Q: What does HSE06 with spin–orbit coupling give for In0.75Ga0.25As/In0.1875Al0.8125As0.8125Sb0.1875 on In0.1875Al0.8125As0.8125Sb0.1875(001)?
A: The electron barrier from the first layer into the second is 0.979 eV, the hole barrier from the first layer into the second is 0.315 eV, the calculated first layer's gap is 0.457 eV and the calculated second layer's gap is 1.75 eV.

Q: What does r²SCAN+rVV10 with HSE06 band edges give for monoclinic SrSiO3(100) covered by rock-salt KF(100), fit 2?
A: The valence offset (film less substrate) is -1.68 eV and the conduction offset (film less substrate) is 0.259 eV.

Task: estimate the r²SCAN with hybrid band edges result for 4H-SiC covered by a-Sc0.7Y0.3O0.91N0.39 (remark: a learned potential made the glass; this method failed a lab check: barrier for electrons).
Answer: electron barrier 0.179 eV

Q: What does r²SCAN+rVV10 give for fcc Pt(111)/orthorhombic MoP2(111)?
A: The work of separation is 3.76 J/m², the shortest distance across is 2.24 Å and the contact potential is 0.970 eV.

Q: What does r²SCAN+rVV10 with HSE06 band edges give for hexagonal Al5C3N(0001) covered by fluorite CaF2(111)?
A: The valence offset (film less substrate) is -5.47 eV and the conduction offset (film less substrate) is 1.73 eV.

Q: What does r²SCAN+rVV10 give for PbFCl-type CaHBr(001)/tetragonal ZrO2(100)?
A: The work of separation is 0.322 J/m², the shortest distance across is 3.22 Å and the interface dipole is -0.149 eV.

Q: What does r²SCAN+rVV10 give for rhombohedral Ni3Se2(01-12)/tetragonal CuAlS2(110) (remark: this method failed a lab check: work of separation)?
A: The work of separation is 0.351 J/m².

Measurements on SiO2 (C2/c) find a volume of 11.39 Å³/atom (diffraction).
Q: What does r²SCAN give for coesite (SiO2) (space group #15)?
A: The volume is 11.5 Å³/atom.

Q: What does r²SCAN+rVV10 with HSE06 band edges give for cubic AlP(110) covered by cubic KZnF3(100)?
A: The valence offset (film less substrate) is -2.90 eV and the conduction offset (film less substrate) is 1.21 eV.

Q: What does r²SCAN+rVV10 give for Sc(0001) on C-ended Ti3AlC(001) (antiperovskite structure)?
A: The work of separation is 3.31 J/m², the work of adhesion (at most twice the metal's surface energy) is 3.00 J/m², the contact angle is 0 degrees and the spacing is 2.09 Å.

Task: estimate the r²SCAN+rVV10 result for cubic LiCl(100)/orthorhombic GeS(100).
Answer: work of separation 0.253 J/m², shortest distance across 3.43 Å and interface dipole 0.110 eV

Q: What does r²SCAN+rVV10 with HSE06 band edges give for a film of hexagonal YCu5(10-10) on orthorhombic AlGaN2(100) [wurtzite (11-20)], fit 4 (remark: this method failed a lab check: a barrier's change between two metals on one substrate)?
A: The electron barrier is 2.02 eV and the hole barrier is 2.37 eV.